ZnHgI4 in No. 115, biaxially strained by -1.2% in the (001) plane by LDA → calculated band-gap energy 1.33 eV
wurtzite CuCl in P63mc, -1.6% uniaxial strain along [1-100] by revPBE → lowest optical-branch frequency at the BZ center (negative for an imaginary mode) 27.31 cm^-1
Li2NiMn3O8 in No. 166, biaxially strained by -0.5% in the (0001) plane by HSE (remark: not the ground state; doubtful: it includes the strain energy of another functional's geometry) → elastic strain energy -1.850 meV/atom
TlGaTi2S6 in No. 25 by GGA-PBEsol → calculated smallest valence-to-conduction band gap at the same k-point 0.867 eV
Al4TeSe2S in No. 156, biaxially strained by -0.75% in the (0001) plane by PBE+D3(BJ) → elastic strain energy 1.039 meV/atom, average in-plane stress (σxx + σyy)/2 (tensile > 0) -0.847 GPa
Sb4Se5S, ultrathin sheet, εyy = +1.6%, other strain components zero, y in-plane and ⊥ shortest lattice vector by r²SCAN → calculated smallest valence-to-conduction band gap at the same k-point 1.333 eV
sinoite (Si2N2O), uniaxial strain ε = -1% along [001] by GGA-PBEsol → calculated smallest valence-to-conduction band gap at the same k-point 4.997 eV
CaMgAsBr in No. 25 by GGA-PBE → conduction-band effective mass 0.21 m_0
SiSe2 in No. 205, constrained to the SiS2 lattice by r²SCAN → density of states within about 0.4 eV of the Fermi energy 0.198 states/eV per atom
CuAu-ordered AlGaN2, biaxially strained by +2% in the (001) plane by PET-MAD-S 1.6+D3(BJ) (machine-learned potential) (remark: without LO-TO splitting) → maximum zone-center phonon frequency (no LO-TO splitting) 680 cm^-1
Co2AlSi2 in No. 164 by GGA-PBE → volume 12.4 Å³ per atom
HfTiO4 in No. 164 by GGA-PBEsol → density 2.963 g cm⁻³, mean NN distance 1.845 Å, a 6.113 Å, lattice parameter c 20.12 Å, average distance from the Hf site to its 4 nearest neighbors 1.939 Å [experiment: HfTiO4 (Pbcn): density = 7.21 g/cm³]
CaMn2SbBi in No. 156, uniaxial strain ε = -1.6% along [11-20] by LDA (remark: doubtful) → density of states within about 0.2 eV of the Fermi energy 0.526 states/eV per atom
rock-salt SiC by GFN1-xTB (tight binding) → volume 9.2 Å³ per atom [experiment: SiC (24-layer polytype, R3m): volume = 10.37 Å³/atom (diffraction)]
Li2LuCl5 in I4/m by LDA (remark: doubtful) → conduction-band effective mass 1.09 m_0
SbNbTe4 in No. 65 by HSE → calculated band-gap energy 0.00 eV
BTaC2 in No. 186 by GGA-PBEsol → volume 10.3 Å³ per atom
WVP2Cl2 in No. 187 by rev-vdW-DF2 → density 6.103 g cm⁻³, mean NN distance 2.490 Å, a 2.952 Å, lattice parameter c 13.25 Å, average distance from the V site to its 6 nearest neighbors 2.454 Å
Fe3Co2Ni in No. 123 by SevenNet-l3i5 (machine-learned potential) (remark: doubtful: it relaxed to a cell whose proportions differ from the given one's by over 8%) → volume 11.5 Å³ per atom
Ga4PNSb2 in No. 82 by PET-OMat-S (machine-learned potential) → lowest optical-branch frequency at the BZ center (negative for an imaginary mode) 84.90 cm^-1
InAl2P2As in No. 44 by GGA-PBEsol → bulk elastic modulus 75 GPa
LuScO3 in P3m1 by GGA-PBEsol → calculated smallest valence-to-conduction band gap at the same k-point 3.920 eV
TaAl5C4Si2 in No. 164 by PET-OMat-S (machine-learned potential) → bulk elastic modulus 126 GPa
AgCuAl2Se4 in No. 82 by GGA-PBEsol → bulk elastic modulus 68 GPa
K2Li8TaNbO10 in P1, +1.6% biaxial strain in the (010) plane, other dimensions held by LDA → elastic strain energy 2.936 meV/atom, average in-plane stress (σxx + σyy)/2 (tensile > 0) 3.270 GPa
Ru4Pt2NiAl7 in P4mm, -2.4% uniaxial strain along [110] by MACE-MPA-0 (machine-learned potential) → volume 13.5 Å³ per atom
Sn3Si5 in No. 156, constrained to the Ge3Si5 lattice by GGA-PBE → density of states within about 0.2 eV of the Fermi energy 0.181 states/eV per atom
La2Ti2O7 pyrochlore, uniaxial strain ε = +0.5% along [110] by GGA-PBEsol → calculated band-gap energy 2.92 eV [experiment: unstrained La2Ti2O7 (P21): optical gap = 4.0 eV]
TiAl3-type VPt3, uniaxial strain ε = -3% along [110] by SCAN → magnetization M 0.25 Bohr magnetons per atom [experiment: unstrained VPt3 (I4/mmm): saturation moment per atom = 0.025 μB (4.2 K, high-field magnetization to 150 kOe)]
MnFe2Pt4Ni5 in No. 99, uniaxial strain ε = -3% along [001] by GGA-PBEsol → a 3.797 Å, lattice parameter c 10.29 Å, density 13.89 g cm⁻³, mean NN distance 2.518 Å, d_min(Pt–first shell) 2.598 Å, distance from Pt to its farthest first-shell neighbor 2.685 Å
epsilon-FeSi in No. 198 by HSE (remark: doubtful: the step to a band edge, which was taken from another method's bands, may not hold here) → calculated smallest valence-to-conduction band gap at the same k-point 1.470 eV [experiment: smallest direct gap = 0.08 eV (single crystal, 4.2 K, infrared reflectivity and THz spectroscopy)]
Sn in Pm-3m, at 0.5 GPa by LDA → calculated band-gap energy 0.00 eV [experiment: Sn (α, Fd-3m) at ambient pressure: band gap = 0.0 eV (0 K)]